Q: What does PBE give for Cr4FeMnS8 [F-43m] (remark: not the ground state)?
A: The cell volume per atom is 18.3 Å^3/atom.

Task: estimate the PET-OMAD-S (machine-learned potential) result for AlIn2P3 [P-3m1].
Answer: cell volume per atom 18.8 Å^3/atom

Task: estimate the CHGNet 0.3.0 (machine-learned potential) result for Cs2LiInI6 [P4/mmm] (at 1 GPa).
Answer: cell volume per atom 41.4 Å^3/atom

Task: estimate the PBE result for TiScH4 [R-3m].
Answer: cell volume per atom 8.0 Å^3/atom

Task: estimate the r2SCAN result for YPd3Ge [P4mm] (+3% biaxial strain in the (001) plane).
Answer: cell volume per atom 18.7 Å^3/atom

Q: What does PET-OMat-S (machine-learned potential) give for MnLiCs2F6 [Fm-3m]?
A: The cell volume per atom is 16.5 Å^3/atom.

Task: estimate the PBE result for NbTiO4 [I-4m2] ((001) biaxial strain, ε = +3.6%).
Answer: cell volume per atom 12.9 Å^3/atom

Task: estimate the PBE result for CoMo2S4 [C2/m] ((010) biaxial strain, ε = -1%).
Answer: cell volume per atom 15.0 Å^3/atom
Experiment gives unstrained CoMo2S4 (C2/m) a volume of 15.82 Å³/atom (diffraction).

Task: estimate the SevenNet-0+D3(BJ) (machine-learned potential) result for Sn2KRbO3 [R-3m] ((0001) biaxial strain, ε = -0.5%).
Answer: cell volume per atom 21.5 Å^3/atom

Q: What does PBEsol give for Co5Fe3 [Pmm2] ((010) biaxial strain, ε = +1.6%) (remark: doubtful)?
A: The cell volume per atom is 10.4 Å^3/atom.

Q: What does PBE give for cubic perovskite yttrium orthoaluminate?
A: The cell volume per atom is 10.2 Å^3/atom.
Experiment gives YAlO3 (P63/mmc) a volume of 12.34 Å³/atom (diffraction).

Task: estimate the PET-OMat-S (machine-learned potential) result for MnRuPd2 [Pmmm] (remark: not the ground state).
Answer: cell volume per atom 14.6 Å^3/atom

Q: What does PBE give for Pb3ZnTe4 [R-3m]?
A: The cell volume per atom is 32.3 Å^3/atom.

Q: What does PBEsol give for alpha-iron sesquioxide (remark: doubtful: the run may have ended in a false, metastable or unconverged electronic or spin state)?
A: The cell volume per atom is 9.4 Å^3/atom.
As measured, it has a volume of 10.06 Å³/atom (diffraction).

Task: estimate the PET-OMat-S (machine-learned potential) result for TiSnPb2O6 [R3m] (under uniaxial strain of -0.8% in the [0001] direction).
Answer: cell volume per atom 13.5 Å^3/atom

Task: estimate the PBE result for GaInPAs [P3m1].
Answer: cell volume per atom 25.1 Å^3/atom